First-principles data

In experiments on Ba2LaRuO6 (P-1), the ordered moment is 1.96 μB (powder, for Ru, neutron diffraction). DFT-PBEsol predicts that Ba2LaRuO6 (P-1, no. 2) has a largest atomic spin magnetic moment of 1.498 Bohr magnetons.

Measurements on LiMnAs (P4/nmm) find an ordered moment of 3.72 μB (for Mn, at 1.6 K, by neutron diffraction, on a powder). DFT-PBEsol gives LiMnAs (P4/nmm) (+0.5% biaxial strain in the (001) plane) a largest atomic spin magnetic moment of 3.365 Bohr magnetons, a strain energy per atom of 0.173 meV/atom and a mean in-plane stress (negative in compression) of 0.520 GPa.

DFT-PBE gives antiperovskite Fe3RhN (Pm-3m, no. 221) (biaxial ε∥ = -0.5%, (001) plane) a largest atomic spin magnetic moment of 2.516 Bohr magnetons, a strain energy per atom of 0.607 meV/atom and a mean in-plane stress (negative in compression) of -1.763 GPa.

Measurements on FeVO4 (P-1) find an ordered moment of 4.51 μB (for Fe, the largest of three sites, along the ellipse's major axis, at 2 K, by neutron diffraction). DFT (LDA) predicts that FeVO4-II has a largest atomic spin magnetic moment of 3.345 Bohr magnetons.

LDA (VWN) gives KMnH3 (Pm-3m) a largest atomic spin magnetic moment of 3.609 Bohr magnetons.

In the lab, unstrained CoF2 (rutile, P42/mnm) shows an ordered moment of 2.57 μB (powder, for Co, neutron diffraction). DFT-PBE gives CoF2 (P42/mnm) (-3.6% biaxial strain in the (001) plane, other dimensions held) a largest atomic spin magnetic moment of 2.574 Bohr magnetons, a strain energy per atom of 25.45 meV/atom and a mean in-plane stress (negative in compression) of -9.316 GPa.

DFT-r2SCAN gives NiCrO4 (Cmcm, no. 63) a largest atomic spin magnetic moment of 1.556 Bohr magnetons.

DFT-PBEsol predicts that Cs6FeZnCl10 (I-42m) has a largest atomic spin magnetic moment of 3.360 Bohr magnetons.

In experiments on unstrained YCrO3 (Pnma), the ordered moment is 2.96 μB (for Cr, 4.2 K). DFT-PBE predicts that YCrO3 (R-3c, no. 167) (biaxial ε∥ = -0.5%, (0001) plane) has a largest atomic spin magnetic moment of 2.623 Bohr magnetons, a strain energy per atom of 0.763 meV/atom and a mean in-plane stress (negative in compression) of -1.972 GPa.

Experiment gives MnTe2 (Pa-3) an ordered moment of 4.28 μB (for Mn, 4 K, neutron diffraction). DFT-HSE06 gives MnTe2 (P63/mmc) a largest atomic spin magnetic moment of 3.840 Bohr magnetons.

DFT-PBEsol gives LiFeHf2O6 (Amm2, no. 38) (remark: not the ground state) a largest atomic spin magnetic moment of 3.902 Bohr magnetons.

DFT-r2SCAN gives Na2MnF6 (Fm-3m, no. 225) a largest atomic spin magnetic moment of 2.776 Bohr magnetons.

PBE+U predicts that Co5B3O9F (Cm) has a largest atomic spin magnetic moment of 2.760 Bohr magnetons.

DFT-PBE gives WReSe3Te (Imm2) a largest atomic spin magnetic moment of 0.534 Bohr magnetons.

DFT-r2SCAN gives a sheet of FeTe a largest atomic spin magnetic moment of 2.642 Bohr magnetons.

revTPSS gives CrNbO4 (I-4m2) (+3% biaxial strain in the (001) plane) a largest atomic spin magnetic moment of 2.801 Bohr magnetons.

DFT-PBEsol predicts that Hf2TiVO8 (P-42m) (on the lattice of Hf2ZrTiO8) has a largest atomic spin magnetic moment of 0.770 Bohr magnetons.

PBE+U gives MnCoNi4O8 (F-43m, no. 216) a largest atomic spin magnetic moment of 4.000 Bohr magnetons.

PBE+U gives SrRu2Mn2O9 (Cmcm, no. 63) a largest atomic spin magnetic moment of 4.250 Bohr magnetons.

PBE+U gives NaFe5F12 (Cmmm, no. 65) a largest atomic spin magnetic moment of 4.140 Bohr magnetons.

DFT (LDA) predicts that spinel MnIn2O4 has a largest atomic spin magnetic moment of 4.326 Bohr magnetons.

DFT-r2SCAN predicts that ordered MnSe0.5Te0.5 (P-6m2, no. 187) (biaxial ε∥ = +0.8%, (0001) plane) has a largest atomic spin magnetic moment of 4.261 Bohr magnetons.

DFT-r2SCAN predicts that InMnVO6 (P42nm) has a largest atomic spin magnetic moment of 2.850 Bohr magnetons.

PBE+U gives RbCrOF3 (Pbam, no. 55) a largest atomic spin magnetic moment of 2.170 Bohr magnetons.

HSE03 gives a sheet of Mn2AsPS6 a largest atomic spin magnetic moment of 2.178 Bohr magnetons.

DFT-r2SCAN gives Ba3Ta2VO9 (P-3m1, no. 164) a largest atomic spin magnetic moment of 2.460 Bohr magnetons.

PBEsol+U gives MnNiTi2O6 (R3) (+2.25% shear strain between [11-20] and [0001]) a largest atomic spin magnetic moment of 4.487 Bohr magnetons.

PBE+U gives Fe2VAs3O12 (Cmm2, no. 35) a largest atomic spin magnetic moment of 4.290 Bohr magnetons.

PBE+D3(BJ) predicts that CuSnO2 (I4mm, no. 107) (remark: doubtful) has a largest atomic spin magnetic moment of 0.129 Bohr magnetons.

rev-vdW-DF2 predicts that Mn2PCl (P4mm, no. 99) has a largest atomic spin magnetic moment of 3.350 Bohr magnetons.

When CrBr3 (R-3) is measured, the ordered moment is 2.83 μB (rhombohedral BiI3 type, for Cr, polarized neutron diffraction). DFT (LDA) gives CrBr3 (R-3) a largest atomic spin magnetic moment of 2.811 Bohr magnetons.

DFT-r2SCAN predicts that LiMn2PbF9 (C2/c, no. 15) has a largest atomic spin magnetic moment of 3.800 Bohr magnetons.